Crystal  Space group  Case  Method  Remark  Result  experiment
Ag4 In3 Sb1  Cmmm  -  SCAN+rVV10  doubtful  electronic DOS in a window of about ±0.2 eV centered on the Fermi energy 0.394 states/eV per atom  -
Nb1 V5  P-3m1  uniaxial strain ∥ [0001]: -1%  MACE-MPA-0 (machine-learned potential)  -  average volume per atom 14.2 A^3/atom  -
β-BeO  -  +1% biaxial strain parallel to (100)  DFT (PBEsol)  -  directional harmonic mean hole mass ⟨1/m_h*⟩⁻¹ 1.223 mₑ; median of the optical transition energies 13.58 eV; E(ε) − E(0) 1.700 meV/atom; average in-plane stress (σ_xx + σ_yy)/2 (tensile > 0) 4.079 GPa  -
Co2 Ge2 Nb1  P4/mbm  -  r2SCAN meta-GGA  -  formation energy per atom -0.05 eV atom⁻¹  -
Al5 Hf2 Ir1  C2/m  -  r2SCAN meta-GGA  -  formation energy per atom -0.38 eV atom⁻¹  -
Al1 As3 Ga1 In4 N3  Cm  at a pressure of 10 GPa  PET-OMAD-S (machine-learned potential)  -  average volume per atom 17.6 A^3/atom  -
rokühnite (H4FeO2Cl2)  -  uniaxial strain ∥ [001]: +1.5%  vdW-DF-cx  doubtful  calculated E_gap 0.00 eV  -
Co1 Mn1 Ni3  I4mm  -  HSE06 hybrid DFT  -  net magnetic moment μ 1.65 Bohr magnetons per atom  -
Co2 Ga3 Zr3  P-62m  shear strain of +6.75% between the [1-100] and [0001] directions  HSE06 hybrid DFT  -  calculated E_gap 0.00 eV  -
Al1 Ga1 N4 Sc2  I-4  -  r2SCAN meta-GGA  -  directional harmonic mean hole mass ⟨1/m_h*⟩⁻¹ 2.647 mₑ  -
Ac1 Li2 Na1 Sb2  P-3m1  -  B1WC  -  average volume per atom 25.2 A^3/atom  -
Mg8SSe7  P3m1  -  DFT (PBEsol)  -  conduction-band effective mass 0.20 mₑ  -
Br2 H1 K1  R-3m  -  AM05  -  directional harmonic mean hole mass ⟨1/m_h*⟩⁻¹ 1.636 mₑ; Hill shear modulus 1.63 GPa; Hill Young's modulus E_H 4.58 GPa; elastic stiffness coefficient c11 9.75 GPa; elastic stiffness coefficient c12 6.05 GPa  -
Ni5 Si1  Pmmn  antiferromagnetic order between adjacent (100) planes  DFT (PBEsol)  -  electronic DOS in a window of about ±0.4 eV centered on the Fermi energy 1.252 states/eV per atom; maximum site-projected spin moment 0.000 Bohr magnetons; total energy minus that of the run with ferromagnetic starting moments 0.10 meV per Ni atom  -
Be2 Cd3 S1 Te4  Cm  -  HSE12s  -  calculated minimum vertical band gap 2.045 eV  -
rutile MgF2  P42/mnm  +1% biaxial strain in the (110) plane  DFT (PBEsol)  -  average volume per atom 11.2 A^3/atom  unstrained MgF2 (P42/mnm): volume 10.88 Å³/atom (diffraction)
Cs1 Na2 Sb1  R-3m  -  PET-OMat-S (machine-learned potential)  -  elastic stiffness coefficient c44 4.00 GPa; Voigt-Reuss-Hill Poisson ratio ν_VRH 0.201; polycrystalline longitudinal sound velocity 2.505 km/s; v_t (polycrystal) 1.533 km/s; Debye temperature derived from elastic moduli 146.7 K  -
O2 Pb2 Se2 Zr1  I4/mmm  uniaxial strain ∥ [110]: +3%  r2SCAN meta-GGA  -  average volume per atom 20.8 A^3/atom  -
Hf1 S1 Se2 Te1 W1  P3m1  -  HSEsol  -  calculated E_gap 0.00 eV  -
SrMg5Ga2  Immm  -  DFT (PBEsol)  -  average volume per atom 23.6 A^3/atom  -
Al1 Nb2 W12  I4/m  -  r2SCAN meta-GGA  -  a 7.119 Å; unit cell dimension c 9.500 Å; ρ 16.68 g/cm^3; mean nearest-neighbour distance 2.730 Å; shortest Nb nearest-neighbour distance 2.763 Å; longest Nb–neighbour distance in the first coordination sphere 3.235 Å  -
ordered Cs0.5K2.5P  P3m1  with the lattice vectors of RbK5P2  PBEsol+D3(BJ)  doubtful  directional harmonic mean hole mass ⟨1/m_h*⟩⁻¹ 1.792 mₑ  -
Pt2 Sc1 Si2  I4/mmm  -  DFT (PBEsol)  -  average volume per atom 15.9 A^3/atom  -
Bi1 O6 Sr2 Ta1  C2/m  -  SCAN  -  average volume per atom 14.7 A^3/atom  -
Hf2 Re1 Rh1  P4/mmm  -  r2SCAN-L  -  electronic DOS in a window of about ±0.2 eV centered on the Fermi energy 0.319 states/eV per atom  -
Mg2GaVO6  R3  -  r2SCAN meta-GGA  -  formation energy per atom -2.63 eV atom⁻¹  -
Ti4PbC2Se  P-6m2  -  r2SCAN meta-GGA  -  formation energy per atom -0.98 eV atom⁻¹  -
Ca3 Hf2 S7  I4/mmm  -  HSE06 hybrid DFT  -  formation energy per atom -1.77 eV atom⁻¹  -
C4 Si3 V1  R3m  -  DFT (PBEsol)  -  formation energy per atom -0.08 eV atom⁻¹  -
Ca8 Pd1  Fm-3m  -  DFT (PBEsol)  -  formation energy per atom -0.16 eV atom⁻¹  -
C26H26Br2N2Se3  P-1  -  HSE06+D3(BJ)  doubtful: the cell isn't fully relaxed  formation energy per atom 0.00 eV atom⁻¹  -
pyrochlore Bi2Sn2O7  Fd-3m  +1% biaxial strain in the (110) plane  DFT (PBEsol)  -  average volume per atom 13.8 A^3/atom  -